Simulation summary

* MoHf$_2$Ba$_3$O$_9$ (#12): r²SCAN+U VB1–VB2 splitting in the spin channel of the VBM 0.01 eV
* Sr$_2$B$_2$O$_5$ (#14): r²SCAN electron DOS mass m$_{de}$ 0.51 m_0, effective density of states for electrons at T = 300 K 9e+18 per cm³, splitting between the lowest and second-lowest conduction bands 0.66 eV, hole effective mass m$_h$* 5.1 m_0, valence-band density-of-states effective mass 8.6 m_0, effective density of states for holes at T = 300 K 6.3e+20 per cm³
* Fe$_2$AgI$_6$Cl$_2$ (#147), 57Fe Mössbauer resonance: r²SCAN+rVV10 isomer shift at Fe nuclei relative to bcc Fe 0.30 mm/s, iron quadrupole splitting Δ -0.59 mm/s, iron electric field gradient (V$_{zz}$) -3.53 ×10²¹ V/m², electric field gradient asymmetry η at the iron nucleus 0.00, Fe spin moment within the atomic sphere 3.54 μB
* NiPd3 (Pmm2): r²SCAN worst-axis resistivity scaling figure of merit ρ$_0$ × λ 12.5 ×10⁻¹⁶ Ω m², spin polarization of the current 17 %
* Sn$_4$PtRhBa$_2$ (#38): r²SCAN intraband plasma frequency 4.04 eV, square root of the mean-square Fermi velocity 6.48 ×10⁵ m/s, ρλ 20.2 ×10⁻¹⁶ Ω m², minimum unscreened plasma frequency 3.15 eV, highest plasma frequency ω$_p$ in any direction 4.56 eV, product of resistivity and electron mean free path along the most favourable axis 16.4 ×10⁻¹⁶ Ω m²
* cubic SrSi$_2$: r²SCAN K/μ 1.81, longitudinal elastic wave velocity (v$_l$) 5.68 km s⁻¹, v$_t$ 3.20 km s⁻¹, average sound speed v$_{avg}$ 3.56 km s⁻¹, T$_{Debye}$ 371 K, glass limit of κ$_{lat}$ 0.82 W/(m·K) [experimental value: mean speed of sound = 3.62 km/s (polycrystal, average speed of the Debye model), Debye temperature = 380 K (polycrystal, from elastic constants, quoted from Hashimoto et al.)]
* FeLi$_2$F$_5$ (#63): r²SCAN+U total magnetic moment per atom 0.00 μB per atom
* GaMo (#129): r²SCAN spectral reflectance R(λ) at 450 nm 56 %, spectral reflectance R(λ) at 550 nm 51 %, spectral reflectance R(λ) at 633 nm 52 %, spectral reflectance R(λ) at 650 nm 52 %